Within r2SCAN+rVV10, Cd₂Sc₂O (P4/nmm) (remark: the magnetic order is undecided) is found to have a magnetization M of 0.0 μB/atom.
Within DFT-HSE06, (NO2)B2F7 (C2/c) is found to have a theoretical electronic band gap of 6.2 eV.
Within r2SCAN+rVV10, GeNbCl₆F₂ (C2/m) is found to have a ΔEf of -1.8 eV atom⁻¹.
IrRhNdLaO₆ (P2₁) was studied in DFT-HSE06 (remark: 4f levels left out), where its theoretical electronic band gap equals 2.2 eV.
InZnCsAs₂ (C2/m) was studied in HSE06, with r2SCAN's spin-orbit correction, where its theoretical bandgap of the photodiode absorber equals 0.81 eV.
Within DFT-r2SCAN, Hf2BeB3 (P6/mmm) is found to have a magnetization M of 0.0 μB/atom.
Within DFT-r2SCAN, ZnY₅Sb₄ (I4/m) is found to have a bulk modulus B of 59 GPa.
Within PBEsol+U, Mo₂NaKO₄ (C2/m) is found to have an optical permittivity ε_opt of 4.33, a frequency of the softest optical mode at the Brillouin-zone center of 129 1/cm and a highest zone-centre vibrational frequency including the LO shift of 607 1/cm.
Within HSE06+D3, CuSbTeSe (Pnma) is found to have a ΔEf of -0.2 eV atom⁻¹.
NaYSi2O (R-3m) was studied in DFT-r2SCAN, where its ΔEf equals -1.4 eV atom⁻¹.
Within r2SCAN+rVV10, LaCaAs₂ (P4/mmm) is found to have a magnetization M of 0.0 μB/atom.
LaSbS3 (P21/m) was studied in r2SCANh, where its ΔEf equals -1.4 eV atom⁻¹.
Within r2SCAN+U, NiMgO₃ (R-3) is found to have a cell volume per atom of 9 Å3/atom.
RbTlO2 (R-3m) was studied in DFT-r2SCAN, where its crystallographic density Dx equals 7.93 g cm⁻³, its energy relative to the most stable decomposition products equals -64 meV atom⁻¹ and its atomisation energy per atom equals 3.23 eV atom⁻¹.
Pb₄CaTe₅ (I4/mmm) was studied in r2SCAN+rVV10, where its bulk modulus B equals 44 GPa.
Within DFT-r2SCAN, Ga₃Co₂Mn₅V₂ (Immm) is found to have a crystallographic density Dx of 7.57 g cm⁻³, an energy relative to the most stable decomposition products of 45 meV atom⁻¹, an atomisation energy per atom of 3.88 eV atom⁻¹ and an electronic DOS g(EF) of 0.48 per eV per atom.
a (01-11)-oriented GeB₃₉As₃₇Te surface (P3) was studied in DFT-r2SCAN (remark: may be polar), where its specific surface energy equals 1.7 J/m2.
Within DFT-r2SCAN, Mg2HfZr3N6 (C2/m) is found to have a bulk modulus B of 222 GPa.
Within DFT-r2SCAN, the (210) surface of MgNb2Si2 (P4/mbm) is found to have a vacuum work function of 4.2 eV.
Within HSE06+D3, Sr2CuO2Cl (R-3m) is found to have a theoretical direct band gap of 4.28 eV, a theoretical electronic band gap Eg with SOC included of 4.20 eV, a crystallographic density Dx of 4.13 g cm⁻³ and an energy relative to the most stable decomposition products of 38 meV atom⁻¹.
Al₂Ga₂Au₃CuTe₈ (P-4) (temperature: 300) was studied in DFT-r2SCAN, where its lattice thermal conductivity along the most conductive direction at 300 K (BTE, r2SCAN) equals 0.37 W/(m K), its mean κ_lat at 300 K with no phonon–isotope scattering (r2SCAN phonon BTE) equals 0.35 W/(m K), its four-phonon (4ph) share of scattering among the phonons responsible for heat transport at 300 K from the Peierls–Boltzmann equation in r2SCAN equals 26.6 %, its phonon mean free path at which the normalized cumulative κL reaches 0.5 (BTE with r2SCAN, T = 300 K) equals 3.7 nm, its lattice thermal conductivity along the a axis at 300 K from the Boltzmann transport equation with r2SCAN equals 0.37 W/(m K) and its lattice thermal conductivity along the b axis at 300 K (BTE, r2SCAN) equals 0.37 W/(m K).
tetragonal ZrOS (P4/nmm) was studied in DFT-HSE06, where its cell volume per atom equals 14 Å3/atom. Measurements on ZrOS (P213) find a volume of 15.40 Å³/atom (diffraction).
a (001)-oriented Sn₂TiPb₄TeO₁₃ surface (P2₁) was studied in DFT-r2SCAN, where its specific surface energy equals 0.8 J/m2.
The (130) surface of Cs4Rb4Po (I4/m) was studied in DFT-r2SCAN (remark: perhaps lowered by a distortion), where its specific surface energy equals 0.1 J/m2.